[HSE06 hybrid DFT] Ti3Cu4 [I4/mmm], -1% biaxial strain in the (001) plane: N(E) within ~0.2 eV of EF = 0.304 states/eV per atom, near-EF spin polarization = -3.42 %, maximum local spin moment = 0.573 Bohr magnetons, E_strained − E_unstrained = 1.807 meV/atom, mean biaxial stress (tension positive) = -2.196 GPa; vs measured: unstrained Ti3Cu4 (I4/mmm): ordered moment = 0.17 μB (single crystal, for Ti, 5 K, single-crystal neutron diffraction)
[SOGGA] SiTi3Zn2 [P4/mmm]: N(E) within ~0.2 eV of EF = 0.911 states/eV per atom
[MS-PBEl] CaGeTe2 [P4/mmm]: E_f = -0.82 eV atom⁻¹
[DFT (PBEsol)] GaIn3Sb4 [Amm2]: Hill shear modulus = 21.55 GPa, aggregate Young's modulus Y (VRH) = 55.62 GPa, ν_VRH = 0.290, hardness (Vickers, empirical estimate) = 3.254 GPa, longitudinal sound speed in the polycrystalline material = 3.593 km/s, vt (polycrystal) = 1.952 km/s
[r²SCAN+SOC] Ag2TlBiI4Br2 [P1]: calculated band gap Eg = 1.44 eV
[MS2] CdMgO2 [R-3m], +1% biaxial strain in the (0001) plane: calculated band gap Eg = 1.50 eV
[TM] Mg3CdSTe3 [R3m]: E_f = -0.82 eV atom⁻¹
[DFT (PBEsol)] Ga2N5Y3 [R3m] (remark: without LO-TO splitting): highest optical phonon frequency at Γ = 684 cm-1
[TASK] Cd5HgSe4Te2 [P3m1]: average electron effective mass = 0.11 m_0
[r2SCAN meta-GGA] rock-salt BaSe [Fm-3m]: ε(0) = 12.3; vs measured: static permittivity = 10.7
[PET-MAD-S 1.6 (machine-learned potential)] Ge2NbSi2Ti [F222]: bulk modulus = 139 GPa
[HSE03] H2RbSi [C2]: calculated band gap Eg = 2.70 eV
[vdW-DF3-opt2] Hg3Sb2I2 [P-1]: N(E) within ~0.2 eV of EF = 0.081 states/eV per atom
[DFT (PBEsol)] HfMoRhZr [P4mm]: volume per atom = 17.4 Å³/atom
[DFT (PBEsol)] HgMgTe4Zn2 [P3m1], -3% biaxial strain in the (0001) plane: frequency of the lowest Γ-point optical mode (negative values denote imaginary frequencies) = 22.18 cm-1
[PET-OMAD-S (machine-learned potential)] C4Nb2SiTi [P3m1] (remark: without LO-TO splitting): highest optical phonon frequency at Γ = 712 cm-1
[HISS] Ca2RhNiZn [Imm2]: frequency of the lowest Γ-point optical mode (negative values denote imaginary frequencies) = 104.8 cm-1
[r2SCAN meta-GGA] InGa2P2Sb [Imm2], -2.25% uniaxial strain along [010]: frequency of the lowest Γ-point optical mode (negative values denote imaginary frequencies) = 49.05 cm-1
[HSE06 hybrid DFT] AgMgSn2Sr [F222]: volume per atom = 26.7 Å³/atom
[HISS] InTaO4 (indium tantalate) [Cmmm], +1.5% shear strain between [010] and [100]: calculated lowest direct bandgap = 4.981 eV
[HISS+SOC] IrSrZn [Imma]: calculated band gap Eg = 0.00 eV
[DFT (PBEsol)] NaCaAt3 [P63/mmc]: hole effective mass mh* harmonically averaged over directions = 0.768 m_0
[r2SCAN meta-GGA] MgP4Si2Zn [I-4]: E_f = -0.45 eV atom⁻¹
[HISS] Al3Hf2Zr2 [P6/mmm]: N(E) within ~0.2 eV of EF = 0.301 states/eV per atom